First-principles data

A15 iron [#223] by DFT-PBEsol → volume per atom 11 A^3/atom; vs expt.: Fe (Im-3m): volume 11.78 Å³/atom (diffraction)
MnCoRhSn [Pmmm] by DFT-r2SCAN (remark: doubtful: it relaxed to a cell whose proportions differ from the given one's by over 8%) → net magnetization 1.3 μ_B/atom; vs expt.: MnCoRhSn (F-43m): saturation moment per atom 1.208 μB (5 K, SQUID magnetometry)
ordered Mg0.75Hg0.25O [#215] by SevenNet-0 (machine-learned potential) → lowest q = 0 optical phonon frequency ν_opt (minus sign if imaginary) 85.68 cm^-1
ZnCd2S3 [Cmc21] by DFT-r2SCAN → ΔHf -0.9 eV atom⁻¹
Ga2AlB2Sb5 [#160] by vdW-DF-cx → calculated band-gap energy 0.0 eV
SrCa5S2Se4 [#12] by revTPSS → hole eff. mass (directional harmonic avg.) 0.470 m_0
ScZnPO [#129] by AM05 → calculated Eg^dir 1.255 eV
Cu2ZnSiSe4 [I-42m] by DFT (LDA) → ΔHf -0.4 eV atom⁻¹
Fe2Pd3Zn [P4/mmm] by DFT-PBEsol → density of states within about 0.2 eV of the Fermi energy 0.540 states/eV per atom, spin polarization near EF -50.11 %, G_VRH 80.44 GPa, Young's modulus E in the Hill approximation 210.6 GPa, single-crystal elastic constant C11 315.3 GPa, single-crystal elastic constant C12 85.14 GPa
Lu2PdZnO6 [#148] by r2SCAN+rVV10 → hole eff. mass (directional harmonic avg.) 1.601 m_0
BaCdLa2O5 [Immm] by DFT-r2SCAN → volume per atom 17 A^3/atom
RbYF4 [P4/mmm] by DFT-r2SCAN → crystal density 4.287 g cm⁻³, mean nearest-neighbor separation 2.381 angstrom, a-axis lattice constant 3.849 angstrom, c 6.547 angstrom, mean bond length between the Rb site and its 8 nearest neighbours 2.786 angstrom
ordered GaP0.4Sb0.6 [#160] by DFT-PBEsol (remark: doubtful) → c-axis phonon thermal conductivity κph at T = 300 K 11.23 W m-1 K-1
Ga4CN2O [I-42m] by DFT-HSE06 (remark: doubtful: it includes the strain energy of another functional's geometry) → ΔHf -0.6 eV atom⁻¹
InGa3Al2P2As4 [#1] by DFT-r2SCAN → electron effective mass m* 0.11 m_0
YLu2ScO6 [#1] by DFT-HSE06 → calculated Eg^dir 6.082 eV
Cu3InC [#221] by DFT-HSE06 → volume per atom 13 A^3/atom
WGe5C6 [#21], under 3 GPa pressure by DFT-r2SCAN → longest center-to-vertex distance in the Ge coordination polyhedron 2.001 angstrom, volume strain εV -1.585 %
La5Ag [#123], (110)-plane biaxial strain: +1% by DFT-r2SCAN → volume per atom 34 A^3/atom
NiAlSb [#216] by DFT (LDA) → K0 121 GPa
ordered RbBaAs0.5Sb0.5 [#99] by DFT-PBEsol (remark: doubtful) → hole eff. mass (directional harmonic avg.) 1.083 m_0
CsKNa2Te2 [P4mm], +2.4% biaxial strain in the (110) plane by DD-RSH-CAM → calculated Eg^dir 3.436 eV
Tl7InS4 [#156] by DFT (LDA) (remark: doubtful: the gap is so narrow that the bands may be inverted) → hole eff. mass (directional harmonic avg.) 0.443 m_0
bismuth oxyselenide [#139], (110)-plane biaxial strain: -1.5% by DFT-PBEsol → lattice strain perpendicular to the (110) planes 0.886 %